Calculated properties

* TiNbInC(11-20) surface in P-6m2, 4.7 Å film: DFT (PBE) mean distance to the nearest neighbour 2.289 Å, distance between the film's outermost nuclei 3.316 Å, shortest distance between two atoms 2.013 Å
* L11 CoPt in R-3m: MEAM (force field) volume 14 Å³/atom; vs observed: CoPt (P4/mmm): volume 13.34 Å³/atom (diffraction)
* InBPAs in P3m1, neutral V(In) center, 36-atom cell, from the pure elements: DFT (PBEsol) defect formation energy 0.4 eV
* zinc blende ZnSe(110) surface, 6.0 Å film: DFT (PBEsol) electron affinity 3.7 eV; vs observed: electron affinity 4.12 eV ((110) face, photoemission ionisation energy minus band gap)
* ordered Ba0.25Sr0.75F2 in Pm-3m, neutral H(i) center, 24-atom cell: BLYP net spin moment of the cell 1 μB, largest spin moment on one atom 0.375 μB
* Ta2Mo2O11 in R-3m, two-dimensional (2D) nanosheet, 2 layers: CHGNet 0.3.0+D3(BJ) (machine-learned potential) cleavage energy 0.5 J/m2
* TaMoSe4 in Cm: r2SCAN+rVV10 theoretical band gap 0.0 eV
* Sn8SSe5Te2 in Pm: rev-vdW-DF2 energy of formation -0.4 eV/atom
* Hf2ZrC3(10-10) surface in P-3m1, 11.4 Å film: DFT (PBE) theoretical band gap 0.0 eV
* TiWAs2 in Imm2, neutral V(As) center (next to 2 Ti and 4 W), under +1% of biaxial strain in the (010) plane ({100} on the underlying tetragonal axes), 36-atom cell, from the pure elements: DFT (PBEsol) defect formation energy 4.1 eV
* NaBi in P4/mmm: PBE+D3(BJ) density of states within about 0.4 eV of the Fermi level 0.363 states/eV per atom
* TiSnSe4 in P21/m, two-dimensional (2D) nanosheet, 1 layer: DFT-LDA electron affinity 5.6 eV
* MnP-type tungsten phosphide(001) surface, 12.5 Å film: DFT (PBEsol) density of states within about 0.2 eV of the Fermi level 0.504 states/eV per atom
* GeSiN2O(001) surface in P21, 19.2 Å film: HSE06@PBE theoretical smallest direct gap 4.524 eV
* Ba2HfZrO6 in P4/mmm, neutral Li(i) center, 30-atom cell, from the pure elements: SevenNet-l3i5 (machine-learned potential) defect formation energy 1.1 eV
* ZnGeN2 in P21/c, (010) surface, 9.6 Å film: DFT (PBEsol) mean distance to the nearest neighbour 1.871 Å, distance between the film's outermost nuclei 8.118 Å, shortest distance between two atoms 1.763 Å
* Au2InGa2 in P63/mmc: PBEsol+D3(BJ)+SOC density of states within about 0.4 eV of the Fermi level 0.335 states/eV per atom
* Hf2Pt2Se3S5, two-dimensional (2D) nanosheet: DFT-LDA (remark: doubtful: it includes the strain energy of another functional's geometry) energy of formation -1.0 eV/atom
* ordered Ge0.75Si0.25O2 in C2/m, neutral V(Si) center, 48-atom cell, from the pure elements: SevenNet-0 (machine-learned potential) defect formation energy 14.7 eV
* Sn3SiGe2O12 in P2: MACE-MPA-0 (machine-learned potential) shear modulus (Hill average) 14.28 GPa, Young's modulus (Hill average) 35.15 GPa, highest zone-centre vibration of the computed cell 907.8 cm⁻¹, energy of mixing from SnSiO4 and SnGeO4 in the P2 structure 2.239 meV/atom, Poisson's ratio (Hill average) 0.231, longitudinal speed of sound in a polycrystal 3.166 km/s
* lithium arsenide(111) surface in Pm-3m, 6.8 Å film: RPBE work function 3.7 eV
* cubic sodium selenoantimonate(001) surface in I-43m, 18.5 Å film: DFT (PBE) theoretical band gap 1.1 eV
* MgCdZn2S4 in Cm, (010) surface, 3.9 Å film: r2SCAN meta-GGA ionization energy 6.6 eV
* TiGe3Si2N8 in Pm, S substituting for N (site 2 of 8), 1 in 24: DFT (PBEsol) substitution energy 2.5 eV